When hexagonal B2Cl3I3 (P-6) is calculated with HSE06+D3, the average volume per atom is 39.3 Å³/atom.

We ran DFT (PBEsol) on monoclinic Cu4Hg2SiGeS8 (Pm) (under uniaxial strain of +1% in the [100] direction) and found that its average volume per atom is 19.2 Å³/atom.

When GdPd2In (Fm-3m) (+2% biaxial strain in the (001) plane) is calculated with BEEF-vdW, the average volume per atom is 20.9 Å³/atom. As measured, unstrained GdPd2In (Fm-3m) has a volume of 19.27 Å³/atom (diffraction).

When Ge4Sn2SiC (Pm) is calculated with DFT (LDA), the average volume per atom is 21.5 Å³/atom.

When tetragonal K5PS (P4/mmm) is calculated with BEEF-vdW, the average volume per atom is 34.2 Å³/atom.

When triclinic PdGeS4 (P-1) is calculated with PET-OMAD-S+D3(BJ) (machine-learned potential), the average volume per atom is 17.6 Å³/atom.

When cubic Pd7Cu (Fm-3m) is calculated with OFR2, the average volume per atom is 14.3 Å³/atom.

When tetragonal Ni2B (I4/mcm) (under uniaxial strain of +1.2% in the [001] direction) is calculated with hybrid DFT (HSE06), the average volume per atom is 8.6 Å³/atom. In experiments on unstrained Ni2B (I4/mcm), the volume is 8.82 Å³/atom (diffraction).

When orthorhombic MnCoPtAu (Pmmm) is calculated with PET-OMat-S (machine-learned potential) (remark: not the ground state), the average volume per atom is 14.6 Å³/atom.

We ran PET-MAD-S 1.6 (machine-learned potential) on tetragonal Li2BaAsP (I4mm) and found that its average volume per atom is 20.9 Å³/atom.

When monoclinic BaSr2Zn3O6 (C2) (under 1.5 GPa pressure) is calculated with DFT (r2SCAN), the average volume per atom is 15.5 Å³/atom.

We ran PET-OMat-S (machine-learned potential) on tetragonal ZrTi2ZnIn2 (I4/mmm) and found that its average volume per atom is 19.1 Å³/atom.

We ran DFT (PBEsol) on tetragonal K3VO4 (I-42m) and found that its average volume per atom is 19.9 Å³/atom. Measurements on it find a volume of 17.82 Å³/atom (diffraction).

We ran PET-OMat-S (machine-learned potential) on SnSi7 (R3) and found that its average volume per atom is 19.8 Å³/atom.

We ran DFT (r2SCAN) on tetragonal Al5As4Sb (I-4m2) (under uniaxial strain of +0.5% in the [001] direction) and found that its average volume per atom is 24.2 Å³/atom.

When trigonal In6NP4As (P3m1) (under 2 GPa pressure) is calculated with PET-OMat-S (machine-learned potential), the average volume per atom is 24.4 Å³/atom.